Simulation summary

According to DSH, InGaSTe (Pm) ((001) biaxial strain, ε = +1%) has a calculated minimum direct energy gap of 1.808 eV.
At the PBEsol0 level, CdAlSbSe (R3m) ((0001) biaxial strain, ε = -2.4%) shows a calculated minimum direct energy gap of 1.652 eV.
At the DFT (r2SCAN) level, Na₂CaHfTe₄ (P2/m) ((001) biaxial strain, ε = -2.4%) shows a calculated minimum direct energy gap of 0.351 eV.
According to HSE03, beta-CuCNS (P6₃mc) has a calculated minimum direct energy gap of 3.424 eV. Experiment gives CuCNS (rhombohedral beta-CuCNS, R3m) a smallest direct gap of 3.84 eV (film, UV-vis absorption).
According to DFT (r2SCAN), CdHg3O4 (Pm) (-1% biaxial strain in the (010) plane) has a calculated minimum direct energy gap of 1.380 eV.
At the TPSSh level, Pb₂SnSTe₂ (P3m1) shows a calculated minimum direct energy gap of 0.756 eV.
According to r2SCAN+rVV10, In₂Si₄O₁₁ (P-1) has a calculated minimum direct energy gap of 2.833 eV.
According to M06-SX, ScGaAlN₃ (P3m1) (+1% [1-100] uniaxial strain) has a calculated minimum direct energy gap of 3.610 eV.
At the EV93 level, Na₄AuCl₃ (Pm-3m) shows a calculated minimum direct energy gap of 3.928 eV.
At the r2SCAN0 level, Na₃AgF₃Br (Pm-3m) shows a calculated minimum direct energy gap of 6.149 eV.
According to TPSSh, ScInAl₂N₄ (C2/m) (+2% biaxial strain parallel to (001), zero out-of-plane strain) has a calculated minimum direct energy gap of 2.832 eV.
At the hybrid DFT (HSE06) level, stannous bromide (C2/m) shows a calculated minimum direct energy gap of 2.760 eV. In the lab, SnBr2 (Pnma) shows a band gap of 3.4 eV.